Computed values

hybrid DFT (HSE06) run on pyrite-type GeN₂ (space group Pa3̄), -3% [111] uniaxial strain finished: calculated VBM–CBM gap = 4.19 eV
DFT (LDA) run on HgSn2Se3 (space group I4/mmm) finished: electronic DOS in a window of about ±0.2 eV centered on the Fermi energy = 0.306 states/eV per atom
TPSS run on PdTeI₂ (space group P2₁/m), +2.25% shear, axes [100] and [010] (remark: doubtful: this method may have relaxed the cell to another structure than the given one) finished: electronic DOS in a window of about ±0.2 eV centered on the Fermi energy = 0.088 states/eV per atom
GFN1-xTB (tight binding) run on Pd6Pt (space group C2/m), on the lattice of Rh6Pt finished: Hill shear modulus = 10.77 GPa, polycrystalline Young's modulus (Hill) = 31.80 GPa, ν_VRH = 0.476, longitudinal acoustic velocity (polycrystalline average) = 4.205 km s⁻¹, transverse acoustic velocity v_T in polycrystalline form = 0.897 km s⁻¹, Debye temperature from elastic constants = 124.4 K
hybrid DFT (HSE06) run on Zr₆SiAs₂ (space group P6̄2m) finished: lowest ω_opt(Γ) (< 0 if imaginary) = 114.7 cm⁻¹
DFT (r2SCAN) run on Au6In2Ag (space group C2/m) finished: electronic DOS in a window of about ±0.2 eV centered on the Fermi energy = 0.243 states/eV per atom
BEEF-vdW run on Rh5MgAl4 (space group P4/mmm) (remark: doubtful: it includes the strain energy of another functional's geometry) finished: heat of formation = -1.00 eV/atom
optB86b-vdW run on delafossite CoPdO₂, +4.5% shear, axes [11̄00] and [0001] finished: calculated VBM–CBM gap = 0.00 eV; vs measured: unstrained CoPdO2 (R-3m): band gap = 0 eV (a metal, no gap)